DFT results

TlTaO3 (P-31c, #163)
functional: r2SCAN+rVV10
electron density-of-states effective mass: 0.80 m0
effective density of states for electrons at T = 300 K: 1.8e+19 cm⁻³
energy difference between the first and second conduction bands: 0.43 eV
hole effective mass mp*: 0.64 m0
hole density-of-states effective mass: 0.67 m0
effective density of states at the valence band edge at 300 K: 1.4e+19 cm⁻³

La2Ir4As3P (P-4m2, #115)
functional: r2SCAN meta-GGA
stiffness coefficient c11: 253 GPa
stiffness coefficient c12: 120 GPa
stiffness coefficient c13: 123 GPa
stiffness coefficient c33: 270 GPa
stiffness coefficient c44: 79.5 GPa
stiffness coefficient c66: 78.2 GPa

MgZn (Pmma, #51)
functional: r2SCAN meta-GGA
width of the photon-energy range with hyperbolic dispersion: 0.00 eV
average interband dielectric loss factor ε″ over the 800–2500 nm band: 61

K3CeDy3S8 (R-3m, #166)
functional: r2SCAN+rVV10 shifted to the HSE06 gap
refractive index extrapolated to infinite wavelength: 2.16
high-frequency dielectric constant ε∞: 4.66
n at 589 nm: 2.29
Δn (long-wavelength limit): 0.176
refractive-index anisotropy at 589 nm: 0.246
direct absorption onset at α = 1 μm⁻¹: 2.87 eV

Ag3Sn (P-6m2, #187)
functional: r2SCAN meta-GGA
mean net atomic charge of Ag from Bader analysis: -0.03 e
mean net atomic charge of Sn from Bader analysis: 0.09 e

WFe2Pt (I-4m2, #119)
functional: r2SCAN meta-GGA
mean net atomic charge of W from Bader analysis: 0.73 e
mean net atomic charge of Fe from Bader analysis: 0.26 e
mean net atomic charge of Pt from Bader analysis: -1.26 e

Rb3ScNp2O9 (P-3m1, #164)
functional: HSE06 hybrid DFT
theoretical electronic band gap: 3.36 eV

CsAgFe2Br8 (P-3, #147)
functional: r2SCAN+U+rVV10 shifted to the HSE06 gap
theoretical onset–gap separation (E_onset − E_gap): 0.00 eV
direct absorption onset at α = 10 μm⁻¹: 2.60 eV
α at 589 nm (direct transitions only): 0.00 per μm
maximum theoretical PV efficiency for a 0.5-micrometer-thick absorber (direct absorption only): 12.4 %

Rb3VCl6 (C2/c, #15)
functional: r2SCAN+U+rVV10
stiffness coefficient c46: -0.3 GPa

Mo4Fe25 (I-43m)
functional: r2SCAN meta-GGA
shortest Fe–Fe bond length: 2.38 angstrom
Mo–Fe nearest-neighbor distance: 2.55 angstrom

Hf6BBi2 (P-62m, #189)
functional: r2SCAN meta-GGA
ε″ (interband, 3 eV): 11
ε″ (interband, 5 eV): 9.1

SrNi2Sb2 (I4/mmm, #139)
functional: r2SCAN meta-GGA
Fermi-level density of states: 0.46 per eV per atom

Sr2Sb2O2Se3 (C2/m, #12)
functional: HSE06 hybrid DFT
theoretical minimum direct band gap: 1.24 eV
theoretical electronic band gap Eg with SOC included: 1.09 eV
theoretical minimum direct band gap with spin-orbit coupling: 1.17 eV
lab value: Sr2Sb2O2Se3 (P21/c): optical gap 1.72 eV (at an unstated temperature, by diffuse reflectance, on a powder), band gap 1.72 eV (powder, diffuse reflectance)

Zr4ZnGa (P4/mcc)
functional: r2SCAN meta-GGA
bare plasma frequency ωpl: 3.17 eV
r.m.s. Fermi speed: 2.83 ×10⁵ m/s
ρλ: 15.1 ×10⁻¹⁶ Ω m²
lowest plasma frequency ωp: 2.59 eV
highest plasma frequency ωp in any direction: 4.10 eV
ρ × λ (best axis): 9.76 ×10⁻¹⁶ Ω m²

Zr3Ti2 (C2/c, #15)
functional: r2SCAN meta-GGA
V/N: 21.0 Å³ per atom

RbCd(NO2)3 (R3, #146)
functional: r2SCAN meta-GGA
O 2p electron count per atom (filled states): 4.5
normalized first moment of the occupied O 2p projected density of states about the VBM: -4.28 eV

Y2CBi (P6_3/mmc, #194)
functional: r2SCAN meta-GGA
mean net atomic charge of Y from Bader analysis: 1.71 e
mean net atomic charge of C from Bader analysis: -2.35 e
mean net atomic charge of Bi from Bader analysis: -1.07 e

Ca3PbSe4 (Cmmm, #65)
functional: r2SCAN+rVV10
energy separation between the two highest valence bands: 0.54 eV

Rb2CeSc2Se6 (C2/m)
functional: HSE06 hybrid DFT
theoretical minimum direct band gap: 2.03 eV
theoretical electronic band gap Eg with SOC included: 1.75 eV
theoretical minimum direct band gap with spin-orbit coupling: 1.83 eV

RbSn2Cl5 (I4/mcm)
functional: r2SCAN+rVV10
K0: 17 GPa

Ca2NiO4 (I4/mmm)
functional: r2SCAN+U
site-projected magnetic moment of Ni: 0.70 μ_B

TaNbPd6 (Pmm2, #25)
functional: r2SCAN meta-GGA
mean net atomic charge of Ta from Bader analysis: 1.61 e
mean net atomic charge of Nb from Bader analysis: 1.50 e
mean net atomic charge of Pd from Bader analysis: -0.52 e

YPt2Al5 (Immm)
functional: r2SCAN meta-GGA
CIE 1976 lightness: 82
CIE a*: -1
CIELAB b*: -2
chroma in the CIE L*a*b* colour space: 2

AgIn4Ga2 (Cc, #9)
functional: r2SCAN meta-GGA
mean net atomic charge of Ag from Bader analysis: -0.54 e
mean net atomic charge of In from Bader analysis: 0.25 e
mean net atomic charge of Ga from Bader analysis: -0.22 e

FeNiP (P4/nmm)
functional: r2SCAN meta-GGA
bare plasma frequency ωpl: 1.84 eV
r.m.s. Fermi speed: 2.23 ×10⁵ m/s
ρλ: 35.3 ×10⁻¹⁶ Ω m²
lowest plasma frequency ωp: 1.79 eV
highest plasma frequency ωp in any direction: 1.93 eV
ρ × λ (best axis): 35.1 ×10⁻¹⁶ Ω m²

CaAg2SnS4 (I-42m, #121)
functional: r2SCAN+rVV10 shifted to the HSE06 gap
real part of the refractive index at 589 nm with the electric field perpendicular to c: 2.64
refractive index n in the crystallographic c direction at λ = 589 nm: 2.70

Rb2Nb3F9 (C2/m)
functional: r2SCAN meta-GGA
magnetic moment per atom: 0.00 μB per atom

Ba2In2Sb3 (C2/m, #12)
functional: r2SCAN+rVV10
centre of gravity of the occupied Sb 5s states with respect to the Fermi energy: -9.09 eV
Sb 5p electron count per atom (filled states): 4.1
centre of gravity of the occupied Sb 5p states with respect to the Fermi energy: -2.35 eV

K2Na3TlO4 (Pnnm)
functional: r2SCAN meta-GGA
hole mass along the b-axis: 3.6 m0
m*h,∥c: 5.9 m0
hole eff. mass (a direction): 14 m0

Rb2KUBr6 (C2/m)
functional: HSE06 hybrid DFT
theoretical electronic band gap: 2.87 eV

VCoGa (P-62m)
functional: r2SCAN + spin-orbit coupling
magneto-crystalline anisotropy energy density K_MCA: 0.17 MJ/m³
MAE: 0.029 meV per magnetic atom

K3Bi3PuS8 (R-3m, #166)
functional: r2SCAN+rVV10
energy above the convex hull: 19 meV per atom
cohesive energy: 3.69 eV per atom
density: 4.87 g cm⁻³
ΔEf with SOC: -1.046 eV per atom